| compound | space group | case | functional | volume [Å³/atom] | experiment |
|---|---|---|---|---|---|
| Mn2Rh3Ge | P-3m1 | at 3 GPa | SevenNet-0 (machine-learned potential) | 14 | - |
| Ir$_2$Ti$_2$Y | I4/mmm, tetragonal | - | r2SCAN | 19 | - |
| AgRh$_3$Ir$_2$ | P3m1, trigonal | -0.75% uniaxial deformation along [0001] | SCAN+rVV10 | 14 | - |
| HgCd$_3$S$_4$ | Amm2, orthorhombic | +1.5% isotropic strain within the (010) plane | HSE06 | 27 | - |
| HfSn$_2$S$_4$Se$_2$ | C2/m, monoclinic | - | r²SCAN+D3(BJ) | 24 | - |
| TiNi7 | P-6m2 | - | PBEsol | 11 | - |
| HgB$_2$C$_8$N$_8$ | P$\bar{3}$m1, trigonal | 0.5 GPa | PET-MAD-S 1.6+D3(BJ) (machine-learned potential) | 16 | - |
| AlAgMg$_2$Te$_4$ | I$\bar{4}$2m, tetragonal | - | HSE06 | 32 | - |
| TiBi$_2$SrO$_6$ | R3, rhombohedral | 3 GPa | HSE06 | 14 | - |
| hexagonal zinc telluride | P6$_3$mc, hexagonal | -1% uniaxial deformation along [11$\bar{2}$0] | PBEsol | 28 | unstrained ZnTe (P63mc): volume = 27.59 Å³/atom (diffraction) |
| Al$_3$Co$_3$NbTi | Pmm2, orthorhombic | - | PBEsol | 13 | - |
| TaPt3 | I4/mmm | - | r2SCAN | 16 | TaPt3 (Pmmn): volume = 15.39 Å³/atom (diffraction) |